- rhombohedral BaZrB2O6 (space group R-3): DD-r²SCANH with spin-orbit coupling calculated band gap 7.78 eV
- tetragonal SnInNaTe4 (space group I-4): hybrid DFT (HSE06) calculated minimum direct energy gap 1.97 eV
- Ga2IBr4Cl3 (space group P2): hybrid DFT (HSE06) calculated minimum direct energy gap 3.17 eV
- tetragonal YGeB (space group I41md): DFT (r2SCAN) cell volume per atom 15.8 A^3/atom
- rhombohedral BaCN2 (space group R-3m): r²SCAN+rVV10 cell volume per atom 20.2 A^3/atom
- orthorhombic Pt2Sr2Li (space group Immm): DFT (r2SCAN) cell volume per atom 23.4 A^3/atom
- tetragonal HgLi2O2 (space group I4/mmm): hybrid DFT (HSE06) calculated minimum direct energy gap 2.15 eV
- LaB3O6 (space group C2/c): DFT (r2SCAN) cell volume per atom 10.6 A^3/atom [measured: volume 10.53 Å³/atom (diffraction)]